{"compound": "BeCd2S3", "space_group": "P3m1", "method": "r2SCAN meta-GGA", "volumetric mass density [g cm⁻³]": 4.238, "⟨dNN⟩ [Å]": 2.320, "cell length a [Å]": 3.895, "unit-cell parameter c [Å]": 19.68, "d_avg (S site to first-shell neighbours) [Å]": 2.395}
{"compound": "As1 Ca2 P1 Rb2", "space_group": "P4mm, no. 99", "method": "HSE06 hybrid DFT", "volumetric mass density [g cm⁻³]": 2.891, "⟨dNN⟩ [Å]": 3.105, "cell length a [Å]": 5.106, "unit-cell parameter c [Å]": 7.865, "d_avg (Rb site to first-shell neighbours) [Å]": 3.479}
{"compound": "In1 Pd1", "space_group": "P6/mmm, no. 191", "method": "r2SCAN meta-GGA", "volumetric mass density [g cm⁻³]": 9.044, "⟨dNN⟩ [Å]": 2.769, "cell length a [Å]": 5.607, "unit-cell parameter c [Å]": 4.476, "mean distance between the palladium site and the 10 closest atoms [Å]": 2.787}
{"compound": "In1 K1 P2 S6", "space_group": "Imm2, no. 44", "method": "r2SCAN meta-GGA", "volumetric mass density [g cm⁻³]": 2.630, "⟨dNN⟩ [Å]": 2.281, "cell length a [Å]": 7.019, "unit-cell parameter b [Å]": 9.016, "unit-cell parameter c [Å]": 8.147, "mean bond length at the In site for 13-fold coordination [Å]": 3.560}
{"compound": "Ba2 O6 Sb1 Sc1", "space_group": "Fm-3m, no. 225", "method": "HSE06 hybrid DFT", "volumetric mass density [g cm⁻³]": 6.473, "⟨dNN⟩ [Å]": 2.184, "cell length a [Å]": 8.200, "mean bond length at the Ba site for 5-fold coordination [Å]": 2.900, "expt.": "a = 8.2 Å (powder X-ray diffraction); Ba2 O6 Sb1 Sc1 (tetragonal): density 6.54 g/cm³"}
{"compound": "In2B3P2Sb3", "space_group": "Imm2", "method": "r2SCAN meta-GGA", "volumetric mass density [g cm⁻³]": 5.213, "⟨dNN⟩ [Å]": 2.280, "cell length a [Å]": 3.524, "unit-cell parameter b [Å]": 3.549, "unit-cell parameter c [Å]": 35.12, "mean distance between the phosphorus site and the 2 closest atoms [Å]": 2.030}
{"compound": "Re1 S2 Se2 Ta1", "space_group": "P3m1, no. 156", "method": "r²SCAN+D3(BJ)", "volumetric mass density [g cm⁻³]": 8.226, "⟨dNN⟩ [Å]": 2.463, "cell length a [Å]": 3.350, "unit-cell parameter c [Å]": 12.24, "mean distance between the rhenium site and the 6 closest atoms [Å]": 2.450}
{"compound": "InTaO4", "space_group": "I41md", "method": "r2SCAN meta-GGA", "volumetric mass density [g cm⁻³]": 8.088, "⟨dNN⟩ [Å]": 1.986, "cell length a [Å]": 6.779, "unit-cell parameter c [Å]": 6.429, "mean distance between the indium site and the 6 closest atoms [Å]": 2.156}
{"compound": "Sc2GeSb", "space_group": "R-3m", "method": "r2SCAN meta-GGA", "volumetric mass density [g cm⁻³]": 5.104, "⟨dNN⟩ [Å]": 2.812, "cell length a [Å]": 3.943, "unit-cell parameter c [Å]": 20.61, "mean distance between the germanium site and the 6 closest atoms [Å]": 2.771}
{"compound": "Be1 P4 Pb1 Sn1 Zn1", "space_group": "I-4, no. 82", "method": "r2SCAN meta-GGA", "volumetric mass density [g cm⁻³]": 5.005, "⟨dNN⟩ [Å]": 2.311, "cell length a [Å]": 5.570, "unit-cell parameter c [Å]": 11.21, "mean distance between the phosphorus site and the 4 closest atoms [Å]": 2.427}
{"compound": "Pd3 Pt3 Ta4", "space_group": "Cmmm, no. 65", "method": "r2SCAN meta-GGA", "volumetric mass density [g cm⁻³]": 16.96, "⟨dNN⟩ [Å]": 2.771, "cell length a [Å]": 4.004, "unit-cell parameter b [Å]": 19.93, "unit-cell parameter c [Å]": 3.998, "mean bond length at the Pd site for 12-fold coordination [Å]": 2.832}
{"compound": "TiMnIrSn", "space_group": "F-43m", "method": "r2SCAN meta-GGA", "volumetric mass density [g cm⁻³]": 11.56, "⟨dNN⟩ [Å]": 2.682, "cell length a [Å]": 6.195, "mean distance between the iridium site and the 8 closest atoms [Å]": 2.682}
{"compound": "Al2 Cu1 Pd1 Sc2", "space_group": "C2/m, no. 12", "method": "r2SCAN meta-GGA", "volumetric mass density [g cm⁻³]": 5.221, "⟨dNN⟩ [Å]": 2.711, "cell length a [Å]": 8.859, "unit-cell parameter b [Å]": 5.252, "unit-cell parameter c [Å]": 5.286, "β angle of the conventional unit cell [deg]": 125.7}
{"compound": "BaCo2As2", "space_group": "Fmmm", "method": "r2SCAN meta-GGA", "volumetric mass density [g cm⁻³]": 6.986, "⟨dNN⟩ [Å]": 2.518, "mean bond length at the Co site for 4-fold coordination [Å]": 2.307}
{"compound": "B1 C1 Y1 Zn1", "space_group": "P4/nmm, no. 129", "method": "r2SCAN meta-GGA", "volumetric mass density [g cm⁻³]": 5.555, "⟨dNN⟩ [Å]": 1.910, "cell length a [Å]": 3.617, "unit-cell parameter c [Å]": 8.094, "mean distance between the zinc site and the 4 closest atoms [Å]": 2.318}
{"compound": "Ba3 Cu2 O4 Se2 Sr1", "space_group": "I4mm, no. 107", "method": "r2SCAN meta-GGA", "volumetric mass density [g cm⁻³]": 6.005, "⟨dNN⟩ [Å]": 2.450, "cell length a [Å]": 5.646, "unit-cell parameter c [Å]": 14.72, "mean bond length at the Ba site for 4-fold coordination [Å]": 2.735, "mean bond length at the Sr site for 4-fold coordination [Å]": 2.578}